Simulation summary

We ran DFT-LDA on ordered PbS₀.₅Se₀.₂₅Te₀.₂₅ (P4mm, tetragonal) and found that its V/N is 27.3 Å³/atom.

When Mn3GaN (P4/mmm) is calculated with HSE12s (remark: not the ground state), the computed VBM–CBM gap is 0.00 eV.

We ran GGA-PBEsol on Fr₂KInH₂F₄ (I4/mmm, tetragonal) and found that its low-frequency dielectric constant is 10.4.

We ran MACE-MPA-0 (machine-learned potential) on SrCaLa₂Pt intermetallic (P4/mmm, tetragonal) and found that its lowest Γ-point phonon frequency excluding acoustic modes (imaginary reported as negative) is 35.74 cm⁻¹.

We ran HSE12s on SrHg₂In₂ intermetallic (I4/mmm, tetragonal) (on the lattice of SrHg2Al2) (remark: without LO-TO splitting) and found that its highest Γ-point phonon frequency is 172 cm⁻¹.

We ran r²SCAN on Pt₈NiPd intermetallic (P4/m, tetragonal) and found that its V/N is 14.9 Å³/atom.

When delafossite PdCoO₂ (R-3m, rhombohedral) is calculated with HSE12s, the lowest Γ-point phonon frequency excluding acoustic modes (imaginary reported as negative) is 176.9 cm⁻¹.

We ran r²SCAN on RhMn intermetallic (R-3m, rhombohedral) (remark: not the ground state; doubtful) and found that its theoretical density is 10.76 g/cm³, its mean NN distance is 2.485 Å, its unit-cell parameter a is 2.595 Å, its lattice parameter c is 25.07 Å and its average distance from the Rh site to its 12 nearest neighbors is 2.627 Å.

When K2GeH6 (Fm-3m) is calculated with r²SCAN, the V/N is 13.5 Å³/atom.

We ran r2SCAN+D3(BJ) on zirconium titanium oxide (ZrTi₂O₆) (Cm, monoclinic) (at 10 GPa) and found that its V/N is 10.9 Å³/atom.

We ran rVV10 on molybdenum vanadium selenide (MoVSe₄) (P-6m2, hexagonal) (remark: without LO-TO splitting) and found that its highest Γ-point phonon frequency is 328 cm⁻¹.

When SnO2 (Pnma) is calculated with DFT-LDA (remark: doubtful: it includes the strain energy of another functional's geometry), the formation energy from the elements is -1.90 eV per atom. Measurements on SnO2 (rutile, P42/mnm) find a formation enthalpy of -2.006 eV/atom.

We ran WC on Ca2HfVN4 (P2/m) (on the lattice of Ca2HfTaN4) (remark: doubtful: the cells may be in different spin or electronic states, so their differences needn't come from the stated change) and found that its electronic DOS in a window of about ±0.2 eV centered on the Fermi energy is 0.404 states/eV per atom.

We ran HSE on antiperovskite Ba₃SnO and found that its V/N is 32.6 Å³/atom. In the lab, Ba3SnO (Pm-3m) shows a volume of 32.34 Å³/atom (diffraction).

When manganese rhodium bismuth antimonide (Mn₄Rh₄BiSb₃) (P-43m, cubic) is calculated with GGA-PBEsol, the V/N is 18.4 Å³/atom.

We ran r²SCAN on Pt₄AgTiCu₄ intermetallic (Pmmm, orthorhombic) (at 20 GPa) (remark: without LO-TO splitting) and found that its highest Γ-point phonon frequency is 305 cm⁻¹.

When potassium indium copper phosphide (KIn₂Cu₃P₂) (R-3m, rhombohedral) is calculated with PET-OMAD-S (machine-learned potential), the V/N is 19.3 Å³/atom.

When magnesium zinc telluride (Mg₂Zn₅Te₇) (R3m, rhombohedral) is calculated with r²SCAN (remark: without LO-TO splitting), the highest Γ-point phonon frequency is 294 cm⁻¹.

When VCu₂ intermetallic (Immm, orthorhombic) is calculated with r²SCAN, the theoretical density is 8.236 g/cm³, the mean NN distance is 2.452 Å, the unit-cell parameter a is 2.452 Å, the b-axis length is 3.878 Å, the lattice parameter c is 7.549 Å and the average distance from the Cu site to its 12 nearest neighbors is 2.572 Å.

When Bi₂STeI₂ (P3m1, trigonal) is calculated with optPBE-vdW, the computed smallest valence-to-conduction band gap at the same k-point is 1.227 eV.

We ran HSE on silver copper iodide (AgCu₂I₄) (P-42m, tetragonal) (-1.2% biaxial strain in the (001) plane) and found that its V/N is 33.0 Å³/atom.

When yttrium nitride (YN) (P6₃/mmc, hexagonal) is calculated with M06-2X, the computed VBM–CBM gap is 4.35 eV. In experiments on YN (Fm-3m), the band gap is 1.5 eV.

We ran r2SCAN+D4 on lithium silver gallium telluride (LiAgGa₂Te₄) (I-4, tetragonal) and found that its computed VBM–CBM gap is 1.55 eV.

We ran HSE on titanium copper germanide (Ti₂CuGe) (P4/mmm, tetragonal) and found that its formation energy from the elements is -0.38 eV per atom.

We ran PBEsol+D3(BJ)-ATM on cesium silver magnesium telluride (CsAgMgTe₂) (I-4m2, tetragonal) (+3% uniaxial strain along [100]) and found that its lowest Γ-point phonon frequency excluding acoustic modes (imaginary reported as negative) is 48.51 cm⁻¹, its direction-averaged optical dielectric constant is 6.636 and its direction-averaged n(0) is 2.576.

We ran GGA-PBEsol on SnHfO3 (R3m) and found that its harmonic mean of the directional hole effective masses is 0.908 m₀, its Hill shear modulus is 54.09 GPa, its isotropic Young's modulus in the Voigt–Reuss–Hill (VRH) scheme is 142.3 GPa, its C11 is 243.6 GPa and its C12 is 123.1 GPa.

We ran HSE on MgSc₃Ru₂ intermetallic (P4/mmm, tetragonal) (remark: doubtful: it includes the strain energy of another functional's geometry) and found that its formation energy from the elements is -0.61 eV per atom.

When sodium thallium indium fluoride (Na₂TlInF₆) (R3, rhombohedral) (+3% shear strain between [0001] and [11-20]) is calculated with GGA-PBEsol, the low-frequency dielectric constant is 8.2.

We ran r²SCAN on Yb₄Sb₂O (I4/mmm, tetragonal) and found that its V/N is 24.3 Å³/atom.

We ran GGA-PBEsol on AlHfBi intermetallic (P4/nmm, tetragonal) and found that its formation energy from the elements is -0.18 eV per atom.

We ran r²SCAN on cadmium zinc indium oxide (CdZn₂In₂O₆) (R3m, rhombohedral) (-1.5% biaxial strain in the (11-20) plane) and found that its V/N is 13.3 Å³/atom.

We ran mBJ on In2GaAlSb4 (P-4m2) and found that its computed VBM–CBM gap is 0.72 eV.